YGaSnSi [No. 123], +3% (110) biaxial strain, out-of-plane dimension fixed | MACE-MPA-0 (machine-learned potential) | energy relative to the unstrained cell 14.79 meV/atom | mean in-plane stress, positive in tension 3.449 GPa
Sr2ZrPbO6 [No. 51] | r2SCAN | energy of formation -2.76 eV/atom
CBr3F3Ge [No. 12] | rVV10 | calculated band gap 2.80 eV
Sr3TiFe2O9 [No. 123] | TM | net moment 0.47 μB/atom
ScHfPd4Si2 [No. 38] | r2SCAN | energy of formation -0.90 eV/atom
CsSrCaO6Br [R3] | LDA | calculated band gap 1.42 eV
CsRbMgI4 [No. 63] | PET-MAD-S 1.6 (machine-learned potential) | energy of formation -1.67 eV/atom
Sr2AuO2I [No. 166] | r2SCAN | volume 25.0 Å³/atom
Sn3S4Te2 [No. 156], -1% equibiaxial strain in (0001) | r2SCAN+D3(BJ) | lattice constant a 3.757 Å | lattice constant c 18.95 Å | density 5.301 g/cm³ | mean distance to the nearest neighbour 2.665 Å | shortest distance from Te to its first shell of neighbours 2.882 Å | longest distance from Te to its first shell of neighbours 2.891 Å
Ag8Pb [No. 139] | LDA (remark: doubtful) | density of states within about 0.2 eV of the Fermi level 0.224 states/eV per atom
MnNi5Ga6 [No. 71], +2% (001) biaxial strain, out-of-plane dimension fixed | PBEsol (remark: not the ground state) | net moment 0.18 μB/atom
FeSe [P63/mmc] | MN15-L | net moment 1.68 μB/atom
In3AlP3As [No. 8], -1.2% equibiaxial strain in (010) | HSE06@PBE | calculated band gap 1.65 eV
Zn5Ir6Al [No. 71], ε_[100] = +2%, uniaxial | HSE06 | density of states within about 0.4 eV of the Fermi level 0.373 states/eV per atom | energy relative to the unstrained cell 5.015 meV/atom | uniaxial stress, positive in tension 5.952 GPa
Mn2Ga3 [P-3m1], spins alternating (11-20) planes | PBEsol | net moment 0.00 μB/atom
NiZn3 [No. 139] | r2SCAN | calculated band gap 0.00 eV
NbRh [No. 65] | LAK | density of states within about 0.2 eV of the Fermi level 0.858 states/eV per atom | mean Fermi velocity 4.012 10⁵ m/s
La2TaNbO8 [C2], -1.6% biaxial strain in the (100) plane | PBE0 | calculated band gap 6.13 eV
MnPd [P4/mmm], +0.75% uniaxial strain along [001] | PBEsol | calculated band gap 0.00 eV
C12H8O4S4 [No. 20], -1.2% equibiaxial strain in (001) | LDA | calculated smallest direct gap 1.431 eV
SrRuO3 [Pnma] | PBEsol | net moment 0.38 μB/atom; vs measured: net moment = 0.324 μB/atom (roughly, extrapolated to 0 K, by SQUID magnetometry, on a single crystal)
Cs2GaH4F [No. 123] | RS-DDH | onset of strong absorption (10 per μm) 5.616 eV | reflectance at 589 nm 6.135 % | refractive index at 589 nm 1.659 | extinction coefficient at 589 nm 0.000 | refractive index at 193 nm 1.980 | extinction coefficient at 193 nm 0.270
LiZn2AlO4 [No. 121] | r2SCAN | volume 10.9 Å³/atom
Ti6C [No. 162] | PBEsol+DMFT | largest lasting moment of a d shell in the paramagnet 0.105 μB | largest instantaneous moment of a d shell 1.632 μB | mass enhancement of the quasiparticles 1.177